Formula & Symmetry & Case & Theory & Remark & Computed E$_g$ (direct) [eV] & experimental value \\
\hline
ordered WS$_{1.25}$Te$_{0.75}$ & #8 & (100) biaxial strain, ε = -3.6% & optB88-vdW & doubtful: the gap is so narrow that the bands may be crossed or inverted & 0.839 & - \\
inverse spinel zinc orthostannate & #74 & - & r²SCAN & - & 1.546 & - \\
TiSnO$_4$ & #30 & - & HSE03 & - & 4.199 & - \\
cubic LaAlO3 & Pm-3m & - & HSE06 & - & 5.051 & LaAlO3 (R-3c): band gap 5.6 eV (single crystal, optical measurement) \\
MgZnAsCl & #156 & - & HSE06 & - & 0.392 & - \\
KYTi2O6 & P4/mmm & - & HSEsol & - & 3.490 & - \\
YTaO4 & Cmmm & - & SCAN & - & 3.100 & YTaO4 (C2/c): optical gap 5.0 eV (single crystal, absorption edge from Tauc plots of polarized transmittance) \\
BiSbTe$_3$ & #160 & - & HSE06 & - & 0.344 & - \\